Calculated properties

formula  symmetry  system  method  result  experiment
Mg2HfO4  C2/m  -  r2SCAN meta-GGA  formation energy -3.24 eV/atom  -
SrInBi$_2$  P4/mmm  -  r2SCAN, from the optical spectrum  plasma energy of the free electrons 6.28 eV  -
rhombohedral ZnIn$_2$S$_4$  -  -  r2SCAN+rVV10  volume 22.7 Å³/atom  volume 22.65 Å³/atom (diffraction)
In5Te6  R-3m  spin-orbit: if heavy  Eliashberg theory (on r2SCAN's linear response, with PBEsol's spin-orbit correction)  superconducting temperature by isotropic Eliashberg theory in r2SCAN, with any correction for spin-orbit coupling 2.3 K; superconducting temperature by anisotropic Eliashberg theory in r2SCAN, with any correction for spin-orbit coupling 2.4 K; electron-phonon coupling λ 0.82; logarithmic mean energy of the phonons that couple 5.6 meV; Sommerfeld coefficient γ in r2SCAN, with any correction for spin-orbit coupling 13.57 mJ/(mol K²); London penetration depth without defects in r2SCAN, with any correction for spin-orbit coupling 67 nm  -
Sc$_3$IrAl$_3$Si$_2$  P-62m  -  r2SCAN meta-GGA  formation energy -0.93 eV/atom  -
Ba$_2$Nb$_5$O$_9$  P4/mmm  -  r2SCAN, intrinsic part, bands filled at 300 K  spin Hall conductivity in r2SCAN with the spin along its own flow 14 ħ/e S/cm; spin Hall conductivity in r2SCAN -7 ħ/e S/cm  -
Bi$_5$Cu$_4$S$_{10}$  C2/m  -  r2SCAN meta-GGA  width of the hyperbolic range of photon energy 0.17 eV; chroma C* 3; lightness L* 69.2; redness a* 0.00; yellowness b* -3; least plasma energy over polarisations 0.47 eV  -
ThCoGe2  Cmcm  -  r2SCAN meta-GGA  volume 18.5 Å³/atom  -
delafossite LaCuO2  R-3m  -  r2SCAN meta-GGA  electronic permittivity by r2SCAN 4.59  -
MgInBr$_3$  Pnma  -  a photodiode's simulation (drift-diffusion, with HSE06's gap and AMSET on r2SCAN's bands)  photodiode bandwidth 0.70 GHz; bandwidth-efficiency product 0.70 GHz; saturation current density 99.8 A/cm²; quantum efficiency at 355 nm 100 %  -
ScZr$_4$N$_4$  C2/m  spin-orbit: if heavy  r2SCAN meta-GGA  phonon-limited resistivity at 300 K along the best direction in r2SCAN, with any correction for spin-orbit coupling 34.13 μΩ cm; ratio of the highest to the lowest resistivity by direction in r2SCAN, with any correction for spin-orbit coupling 1.56; phonon-limited resistivity at 77 K by Ziman's formula in r2SCAN, with any correction for spin-orbit coupling 3.47 μΩ cm; rise of the phonon-limited resistivity with temperature at 300 K in r2SCAN, with any correction for spin-orbit coupling 0.437 % per K; Drude lifetime of the electrons at 300 K in r2SCAN, with any correction for spin-orbit coupling 8.3 fs; plasma energy in r2SCAN, with any correction for spin-orbit coupling 3.85 eV  -
LiNbO3-type PbNiO$_3$  -  -  r2SCAN meta-GGA  largest atomic moment 1.57 μB; magnetisation 0.00 T; size of the spin polarisation at Fermi level 0.00 %; lead of parallel spins over the best other order -81 meV per magnetic atom  -
Ti$_5$Sn$_3$  P6$_3$/mcm  -  r2SCAN+rVV10  calculated band gap 0.00 eV  -
LiNbO3-type ZnTiO$_3$  R3c  temperature: 300, mass of: Ti, mass: 118.7  Boltzmann equation in r2SCAN, with Ti's mass set to 118.7  share of the lattice thermal conductivity that is tunnelling between modes at 300 K by the Boltzmann equation in r2SCAN, with one element's mass changed 8.82 %; share of the heat-carrying phonons' scattering that is by four-phonon collisions at 300 K by the Boltzmann equation in r2SCAN, with one element's mass changed 11.2 %; free path beyond which half of the heat is carried at 300 K by the Boltzmann equation in r2SCAN, with one element's mass changed 35.6 nm; lattice thermal conductivity along a at 300 K by the Boltzmann equation in r2SCAN, with one element's mass changed 5.27 W/(m K); lattice thermal conductivity along b at 300 K by the Boltzmann equation in r2SCAN, with one element's mass changed 5.27 W/(m K); lattice thermal conductivity along c at 300 K by the Boltzmann equation in r2SCAN, with one element's mass changed 5.99 W/(m K)  -
chalcopyrite ZnSiAs2  I-42d  -  HSE06 hybrid DFT  complexity factor of the electrons in HSE06 1.9; electron mass in HSE06, in the lightest direction 0.29 mₑ; electron mass in HSE06, in the heaviest direction 0.58 mₑ; least vertical distance from the electrons' band to the next, near its edge, in HSE06 0.17 eV; assured complexity factor of the electrons in HSE06 1.3; assured density-of-states mass of the electrons in HSE06 0.43 mₑ  -
Y4Bi3Te  I4/mmm  -  r2SCAN+rVV10  bulk modulus 63 GPa  -
Ruddlesden-Popper Ba$_4$Zr$_3$S$_{10}$  I4/mmm  -  r2SCAN+rVV10  calculated least direct gap 1.10 eV  -
tetragonal CaWO$_4$  -  -  HSE06 hybrid DFT  calculated least direct gap 5.71 eV  -
Sr$_2$CoTeO$_6$  R-3  -  r2SCAN+U  net magnetic moment 0.00 μB/atom  -
Sc$_3$SiSe$_2$  C2/c  -  r2SCAN meta-GGA  volume 20.5 Å³/atom  -
SrPd$_3$P$_2$(31-2) surface  C2/m  -  r2SCAN meta-GGA  surface energy 0.94 J/m2  -
Co3(C2O4)(SeO3)2  C2/m  -  r2SCAN+rVV10  largest atomic moment 2.55 μB; magnetisation 0.00 T; lead of parallel spins over the best other order -48 meV per magnetic atom  -
NaMgBO$_3$  C2/c  -  DD-r2SCANH  calculated band gap 8.12 eV  -
Pb$_6$WO$_6$(BO$_3$)$_2$  Cmcm  -  HSE06 hybrid DFT  calculated band gap 3.20 eV  -